Calculated properties

## rhombohedral ScBi2TiO6 (space group R3), biaxially strained by -4.5% in the (0001) plane
GGA-PBEsol results
density of states within about 0.2 eV of the Fermi energy: 0.528 states/eV per atom

## trigonal Mg2SSe (space group P3m1)
GW (G0W0 from PBE) results
calculated energy gap: 4.33 eV

## antiperovskite Ca3NSb
GLLB-SC results
conduction-band effective mass: 0.25 m_0

## cubic Cs3YBr6 (space group Fm-3m), at p = 3 GPa
r²SCAN results
remark: doubtful
conduction-band effective mass: 0.86 m_0

## tetragonal Ba3Zr2SnO9 (space group P4/mmm), at p = 4 GPa
GGA-PBE results
mh* (harmonic average over directions): 1.323 m_0

## trigonal NiCuSn2 (space group P-3m1), lattice parameters set to AuCuSn2 values
WC results
density of states within about 0.4 eV of the Fermi energy: 0.509 states/eV per atom

## alpha-magnesium hydride (space group P42/mnm)
WC results
V/N: 10.1 Å^3/atom
experiment: volume 10.27 Å³/atom (diffraction)

## ScYN2 (space group P3m1)
revPBE results
conduction-band effective mass: 0.75 m_0

## wurtzite AlN (space group P63mc)
MS2 results
remark: doubtful: it includes the strain energy of another functional's geometry
enthalpy of formation: -1.48 eV/atom
experiment: formation enthalpy -318.6 kJ/mol (hexagonal)

## monoclinic HfTi2NbN4 (space group P2/m), at p = 12 GPa
GGA-PBEsol results
density of states within about 0.2 eV of the Fermi energy: 0.391 states/eV per atom

## trigonal ZrSnS3Se (space group P3m1), under uniaxial strain of -0.75% in the [1-100] direction
PBE+D3(BJ) results
mh* (harmonic average over directions): 0.302 m_0
strain energy: 0.492 meV/atom
uniaxial stress (+ tensile, − compressive): -0.883 GPa

## orthorhombic silicon diselenide (SiSe2) (space group Ibam)
HSE03 results
calculated energy gap: 2.17 eV
experiment: SiSe2 (phase not stated): band gap 2.4 eV

## TiVO4 (space group Imm2)
GGA-PBE results
theoretical density: 3.951 g/cm^3
mean NN distance: 1.915 Å
a-axis length: 3.704 Å
b: 3.835 Å
c-axis length: 9.635 Å
shortest V–X distance (X any atom): 1.893 Å

## CdHgS2 (space group P-4m2), -2% uniaxial strain along [110]
PBE0@PBE results
calculated energy gap: 1.82 eV

## monoclinic ZrSnO4 (space group C2), biaxially strained by +1.5% in the (001) plane
GGA-PBEsol results
conduction-band effective mass: 0.77 m_0

## L11 NiCu (space group R-3m), under uniaxial strain of +1.5% in the [0001] direction
MEAM (force field) results
strain energy: 2.083 meV/atom
uniaxial stress (+ tensile, − compressive): 3.907 GPa